Computed values

* Zn₃Mn (space group Pm-3m, cubic): GGA-PBEsol (remark: not the ground state) magnetic moment 0.58 μB/atom
* WVS₂Se₂ (space group P3m1, trigonal), +2% equibiaxial strain in (0001): vdW-DF-cx magnetic moment 0.13 μB/atom
* Fe13Co3 (space group P4/mmm): r²SCAN magnetic moment 2.49 μB/atom
* Ca4Co3F14 (space group P-62m): r²SCAN magnetic moment 0.14 μB/atom
* La₂MnFeSi₂ (space group P-4m2, tetragonal): revTPSS magnetic moment 0.35 μB/atom
* AgEuHfWO6 (space group F-43m): PBEsol+U magnetic moment 0.70 μB/atom
* Ba₂Mn₂Sb₂O (space group P6₃/mmc, hexagonal): GGA-PBEsol magnetic moment 1.37 μB/atom
* NaFeO2 (space group C2/m), +1.6% biaxial strain in the (100) plane: AM05 magnetic moment 0.00 μB/atom [measured: unstrained NaFeO2 (R-3m): saturation moment per atom = 1.25 μB (in a saturating field, pulsed-field magnetization to 25 T)]